First-principles data

| formula | symmetry | case | functional | remark | result | experimental value |
|---|---|---|---|---|---|---|
| K$_2$ScTlI$_6$ | R3, no. 146 | - | HISS | - | calculated bandgap 3.6 eV | - |
| AgInGa$_4$S$_4$Se$_4$ | P$\bar{4}$2m, no. 111 | +0.75% shear deformation between [110] and [001] | r2SCAN | - | E(ε) − E(0) 0.078 meV/atom; shear stress component 0.139 GPa | - |
| ordered AlAs$_{0.2}$Sb$_{0.8}$ | R3m, no. 160 | - | HSE06 | without LO-TO splitting | highest Γ-point phonon frequency 363 1/cm | - |
| As2OSe2 | P21 | - | r2SCAN+D3(BJ) | - | E$_{form}$ -0.5 eV/atom | - |
| CdZn3Se3Te | P3m1 | -0.75% uniaxial strain along [11-20] | PBEsol | - | E(ε) − E(0) 0.193 meV/atom; applied uniaxial stress (σ > 0 for tension) -0.386 GPa | - |
| FeCoGe4 | Cmmm | - | LDA | - | density of states within about 0.4 eV of the Fermi energy 0.525 states/eV per atom; near-E$_F$ spin polarization 6.38 %; maximum site-projected spin moment 0.225 μB | - |
| BaSrAuGa | R3m, no. 160 | - | r2SCAN | - | density of states within about 0.2 eV of the Fermi energy 0.761 states/eV per atom; average Fermi velocity 2.770 10⁵ m/s; unscreened plasma energy averaged over polarisation directions 2.359 eV; Drude plasma frequency for light polarized in the basal plane 2.528 eV; free-carrier plasma energy in the c direction 1.979 eV; direction-averaged resistivity scaling figure of merit (ρ$_{0λ}$) 39.25 10⁻¹⁶ Ω m² | - |
| Cs$_2$Ga$_2$Br$_5$Cl | P1, no. 1 | - | PBEsol | - | average ε$_∞$ 3.063; mean long-wavelength refractive index 1.750 | - |
| Rb$_2$NaInI$_4$ | P2/m, no. 10 | (100)-plane biaxial strain: -0.75% | r2SCAN | - | E(ε) − E(0) 0.247 meV/atom; ⟨σ$_∥$⟩ (tension positive) -0.120 GPa | - |
| MgSc3Co2 | P4/mmm | - | WC | doubtful: it includes the strain energy of another functional's geometry | E$_{form}$ -0.3 eV/atom | - |
| Heusler ZrPd$_2$Al | Fm$\bar{3}$m, no. 225 | - | PBEsol | - | E$_{form}$ -0.8 eV/atom | - |
| wulfenite (PbMoO$_4$) | - | - | HSE06 | - | calculated bandgap 3.7 eV | - |
| MgZrZnSn | Pmmm, no. 47 | - | r2SCAN | - | average volume per atom 20 A^3/atom | - |
| TiNi$_4$Al$_5$ | P4/mmm, no. 123 | - | OFR2 | - | density of states within about 0.2 eV of the Fermi energy 0.492 states/eV per atom | - |
| ZrTa2Ru3 | P4/mmm | - | r2SCAN+SOC | - | average volume per atom 16 A^3/atom | - |
| VS | P$\bar{6}$m2, no. 187 | in the TiS lattice | r2SCAN | - | density of states within about 0.2 eV of the Fermi energy 0.913 states/eV per atom; average Fermi velocity 2.975 10⁵ m/s; unscreened plasma energy averaged over polarisation directions 4.087 eV; Drude plasma frequency for light polarized in the basal plane 3.658 eV; free-carrier plasma energy in the c direction 4.832 eV; direction-averaged resistivity scaling figure of merit (ρ$_{0λ}$) 9.972 10⁻¹⁶ Ω m² | - |
| AgInTe$_2$ | I$\bar{4}$2m, no. 121 | - | r2SCAN | - | average volume per atom 35 A^3/atom | AgInTe2 (I-42d): volume 33.02 Å³/atom (diffraction) |
| rhombohedral Bi$_2$Te$_3$ | R$\bar{3}$m, no. 166 | uniaxial ε_[11$\bar{2}$0] = +3%, ε$_⊥$ = 0 | rev-vdW-DF2 | without LO-TO splitting | highest Γ-point phonon frequency 134 1/cm | unstrained Bi2Te3 (rhombohedral, R-3m): highest zone-centre phonon 133 cm⁻¹ (300 K, Raman) |
| Mg2PH | R-3m | - | r2SCAN | - | lattice constant a 3.998 Å; lattice parameter c 17.58 Å; theoretical density 1.650 g/cc; average nearest-neighbor distance 1.990 Å | - |
| La2NiGaC | P4/mmm | - | HISS | without LO-TO splitting | highest Γ-point phonon frequency 800 1/cm | - |
| Ca2Mg3Pd2 | C2/m | - | mBEEF | doubtful: it includes the strain energy of another functional's geometry | E$_{form}$ -0.6 eV/atom | - |
| CsRbK$_2$I$_4$ | P2/m, no. 10 | - | PBEsol | - | hole effective mass m$_h$* harmonically averaged over directions 1.052 mₑ; polycrystalline shear modulus in the Voigt-Reuss-Hill approximation 5.37 GPa; VRH Young's modulus 13.91 GPa; ν$_H$ 0.294; speed of sound (longitudinal, polycrystalline) 2.288 km/s | - |
| ScInS$_2$ | R$\bar{3}$m, no. 166 | - | WC | - | hole effective mass m$_h$* harmonically averaged over directions 0.275 mₑ | - |
| CdGeAsP | I2$_1$2$_1$2$_1$, no. 24 | - | HISS | - | energy of mixing ΔE$_{mix}$ (reference states: CdGeP$_2$ and CdGeAs$_2$, both in space group I$\bar{4}$2d) 6.717 meV/atom | - |
| ordered In$_{0.5}$Ga$_{0.5}$Br$_3$ | C2, no. 5 | - | RS-DDH+SOC | - | calculated bandgap 4.4 eV | - |
| YPt2Sn | Fm-3m | - | PET-MAD-S 1.6 (machine-learned potential) | - | average volume per atom 20 A^3/atom | - |
| Ti$_3$TaZn$_2$ | P$\bar{3}$m1, no. 164 | - | r2SCAN | doubtful | 300 K lattice-scattering resistivity in the basal plane 131.4 micro-ohm cm; ρ$_{ph}$(300 K) along c 96.81 micro-ohm cm; total EPC strength λ 0.850; electron mean free path at room temperature 1.228 nm | - |
| Cd3Zn2Te5 | I-4m2 | - | r2SCAN+rVV10 | - | hole effective mass m$_h$* harmonically averaged over directions 0.219 mₑ | - |
| NaLi$_3$Be$_2$S$_4$ | Cm, no. 8 | at 4 gigapascals | HSE06 | - | lowest optical-branch frequency at the BZ center (negative for an imaginary mode) 125.8 1/cm | - |
| ZrGa$_2$ | P6/mmm, no. 191 | - | HISS | - | calculated bandgap 0.0 eV | - |
| CdI2-type SiS2 | P-3m1 | +2.25% uniaxial strain along [11-20], other dimensions held | r2SCAN+D3(BJ) | without LO-TO splitting | highest Γ-point phonon frequency 566 1/cm | unstrained SiS2 (bulk chain structure of edge-sharing tetrahedra, Ibam): highest zone-centre phonon 630 cm⁻¹ (Raman) |
| HfTiIr6 | Fm-3m | - | HSE12s | - | calculated bandgap 0.0 eV | - |